| crystal | space group | system | theory | remark | result | measured |
|---|---|---|---|---|---|---|
| TiFeO3 | R-3m | on the lattice of TiRuO3 | v2-sregTM | - | total magnetic moment per atom 0.54 μB per atom | - |
| tetragonal CoIr$_{2}$W | No. 139 | spin-parallel state | WC | - | N(E) within ~0.4 eV of E$_{F}$ 0.848 states/eV per atom; degree of spin polarisation around E$_{F}$ -13.93 %; maximum local spin moment 1.169 μB | - |
| orthorhombic CoMnV$_{6}$ | No. 65 | (010) biaxial strain, ε = -0.75% | DFT-r2SCAN | - | unit-cell parameter a 5.763 Å; unit cell dimension b 17.50 Å; cell length c 5.763 Å; ρ$_{calc}$ 7.193 g/cm³; average nearest-neighbor distance 2.496 Å; minimum first-shell distance around Co 2.512 Å | - |
| SnGeSe2 | Pmn21 | - | DFT-r2SCAN | - | m$_{e}$* 0.32 mₑ | - |
| tetragonal Pb$_{2}$AgPdCa | No. 119 | - | DFT-r2SCAN | - | N(E) within ~0.2 eV of E$_{F}$ 0.474 states/eV per atom | - |
| Eu2Co3RuSi4 | C222 | +1% uniaxial strain along [010] | DFT-r2SCAN | - | N(E) within ~0.2 eV of E$_{F}$ 0.815 states/eV per atom; degree of spin polarisation around E$_{F}$ 56.07 %; maximum local spin moment 6.715 μB | - |
| monoclinic Al$_{9}$Cu$_{2}$ | No. 14 | - | DFT-r2SCAN | - | volume per atom 15.4 Å3/atom | - |
| CO2 | Pnma | started as Pnma | HSE06+D3 | doubtful: two programs disagree under rVV10 | unit-cell parameter a 9.184 Å | - |
| orthorhombic CrTl$_{2}$FCl$_{3}$ | No. 71 | - | DFT-HSE06 | - | maximum local spin moment 3.314 μB | - |
| hexagonal NiLaSb | No. 194 | - | rMS-RPBEl | - | N(E) within ~0.2 eV of E$_{F}$ 0.500 states/eV per atom | - |
| NaLa2TlTe4 | P2/m | - | DFT-HSE06 | - | theoretical minimum direct energy gap 1.926 eV; hole eff. mass (directional harmonic avg.) 0.297 mₑ | - |
| trigonal CSe$_{2}$ | No. 164 | - | vdW-DF2 | - | enthalpy of formation 1.46 eV atom⁻¹ | - |
| TlHf$_{2}$C MAX phase | - | ε_[0001] = +1.5%, uniaxial | v2-sregTM | - | N(E) within ~0.2 eV of E$_{F}$ 0.240 states/eV per atom | - |
| ZrNbPt12Sb2 | I4/mmm | - | DFT-PBEsol | without LO-TO splitting | ω$_{max}$(Γ) 201 cm-1 | - |
| MgLiCuSiSTe3 | P1 | - | evGW@r2SCAN | - | theoretical minimum direct energy gap 2.370 eV; median optical transition energy 6.006 eV | - |
| tetragonal Cu$_{2}$ScLuO$_{2}$Se$_{2}$ | No. 99 | - | DFT-r2SCAN | - | enthalpy of formation -2.08 eV atom⁻¹ | - |
| wurtzite GaP | P63mc | +4.5% shear strain between [1-100] and [0001] | B1WC | - | theoretical VBM–CBM gap 2.06 eV | GaP (P63mc): band gap 2.19 eV (nanostructure, film, 10 K, photoluminescence excitation) |
| AuAlSnSe4 | I-4 | - | DFT-r2SCAN | - | enthalpy of formation -0.51 eV atom⁻¹ | - |
| orthorhombic Ga$_{4}$BaO$_{7}$ | No. 31 | (001) biaxial strain, ε = +1% | DFT-HSE06 | - | largest O–ligand distance in the first coordination shell 1.895 Å | - |
| tetragonal Mo$_{2}$TaB$_{2}$ | No. 127 | - | DFT-r2SCAN | - | volume per atom 11.8 Å3/atom | - |
| MnFe3 | P4/mmm | - | DFT-r2SCAN | doubtful: it includes the strain energy of another functional's geometry | enthalpy of formation 0.17 eV atom⁻¹ | - |
| monoclinic Ca$_{5}$SrTe$_{6}$ | No. 12 | - | DFT-HSE06 | - | theoretical VBM–CBM gap 2.37 eV | - |
| hexagonal BiSF | No. 186 | using the BiSeF cell parameters | r2SCAN+D3(BJ) | - | θ$_{D}$^el 164.4 K | - |
| rhombohedral AlZnNSe | No. 160 | - | DFT-PBEsol | without LO-TO splitting | ω$_{max}$(Γ) 522 cm-1 | - |